DFT results

Within DFT-r2SCAN, SrCaNI in P-3m1 is found to have a cell parameter a of 3.912 Å, a lattice constant c of 15.05 Å, a density of 4.472 g/cm3 and a mean nearest-neighbour distance of 2.765 Å.

Rb4CdP2 in R-3m was studied in DFT-r2SCAN, where its cell parameter a equals 5.957 Å, its lattice constant c equals 27.75 Å, its density equals 3.015 g/cm3 and its mean nearest-neighbour distance equals 3.005 Å.

Within DFT-r2SCAN, Ta2TiSi3C6 in P3m1 is found to have a cell parameter a of 3.209 Å, a lattice constant c of 16.23 Å, a density of 6.494 g/cm3 and a mean nearest-neighbour distance of 1.956 Å.

Zn3InAlS6 in R3m was studied in r²SCAN+D3(BJ), where its cell parameter a equals 3.744 Å, its lattice constant c equals 54.47 Å, its density equals 3.994 g/cm3 and its mean nearest-neighbour distance equals 2.332 Å.

BaPbLu4O8 in Amm2 (under biaxial strain of +1.5% in the (001) plane) was studied in DFT-r2SCAN, where its cell parameter a equals 11.39 Å, its b lattice parameter equals 3.395 Å, its lattice constant c equals 10.86 Å, its density equals 9.273 g/cm3, its mean nearest-neighbour distance equals 2.264 Å and its minimum first-shell distance around Pb equals 2.393 Å.

Within DFT-r2SCAN, barium hexafluorostannate in Fm-3m is found to have a cell parameter a of 9.119 Å, a density of 3.242 g/cm3 and a mean nearest-neighbour distance of 2.049 Å.

CsRbMg2P2 in P4mm was studied in DFT-r2SCAN, where its cell parameter a equals 4.501 Å, its lattice constant c equals 8.310 Å, its density equals 3.244 g/cm3 and its mean nearest-neighbour distance equals 2.939 Å.

In the lab, unstrained TaSe2 (1T, P-3m1) shows a density of 8.569 g/cm³. In the lab, unstrained TaSe2 (P-3m1) shows a = 3.47, c = 6.256 Å (3 K, neutron powder diffraction). Within r²SCAN+D3(BJ), 1T-tantalum(IV) selenide (ε_[11-20] = +1.6%, uniaxial) is found to have a cell parameter a of 3.488 Å, a lattice constant c of 6.258 Å, a density of 8.455 g/cm3, a mean nearest-neighbour distance of 2.589 Å, a minimum first-shell distance around Ta of 2.589 Å and a longest center-to-vertex distance in the Ta coordination polyhedron of 2.597 Å.